compound  symmetry  system  functional  result  measured
VPtSe₂Te₂  Cm, no. 8  -  PBE+D3(BJ)  lattice constant a 12.89 Å; lattice constant b 3.716 Å; lattice constant c 6.188 Å; density 8.384 g/cm³; mean distance to the nearest neighbour 2.516 Å; β of the conventional cell 118.3 °  -
stannite Cu2HgSnSe4  I-42m  -  r2SCAN  lattice constant a 5.864 Å; lattice constant c 11.48 Å  a = 5.818 Å (tetragonal)
Cu2O  Pn-3m  N substituting for O, 1 in 8  PBEsol  lattice constant a 4.216 Å; mean distance from the doped site to its 4 nearest neighbours 1.789 Å; change in volume per atom -0.483 %  -
FeAl2O4  I41/amd  -  PBEsol  lattice constant a 5.748 Å; lattice constant c 8.127 Å  -
Co₃IrSi₄  R3, no. 146  -  PBE  lattice constant a 6.414 Å; lattice constant c 7.876 Å  -
Fe₄Ni  C2/m, no. 12  -  PBEsol  lattice constant a 11.56 Å; lattice constant b 3.956 Å; lattice constant c 2.413 Å; density 8.563 g/cm³; mean distance to the nearest neighbour 2.409 Å; β of the conventional cell 97.71 °  -
WMoO6  P4cc  Ta substituting for Mo, 1 in 4  PBEsol  lattice constant a 5.333 Å; lattice constant c 7.905 Å; mean distance from the doped site to its 5 nearest neighbours 1.923 Å  -
Li₄AgCuSb₂  R3m, no. 160  -  PBE  lattice constant a 4.596 Å; lattice constant c 22.52 Å; density 5.353 g/cm³; mean distance to the nearest neighbour 2.769 Å; shortest distance between two atoms 2.724 Å  -
Zr3Ga2  P4/mbm  -  PBEsol  lattice constant a 7.266 Å; lattice constant c 3.667 Å; density 7.087 g/cm³; mean distance to the nearest neighbour 2.689 Å; shortest distance between two atoms 2.525 Å  a = 7.349, c = 3.692 Å (diffraction)
Ge3Si3N8  Imm2  Al substituting for Ge (4-fold site), 1 in 6  r2SCAN  lattice constant a 5.646 Å; lattice constant b 5.636 Å; lattice constant c 7.998 Å; mean distance from the doped site to its 4 nearest neighbours 1.871 Å; change in volume per atom 0.193 %  -
Cu₃NbSe₂S₂  Cmm2, no. 35  -  PBEsol  lattice constant a 7.650 Å; lattice constant b 7.909 Å; lattice constant c 5.496 Å  -
Al₆PAs₃Sb₂  P1, no. 1  Ge_As defect (site 3 of 3), 1/6 substitution  PBE  lattice constant a 4.127 Å; lattice constant b 7.126 Å; lattice constant c 11.08 Å; mean distance from the doped site to its 4 nearest neighbours 2.453 Å; change in volume per atom 0.032 %  -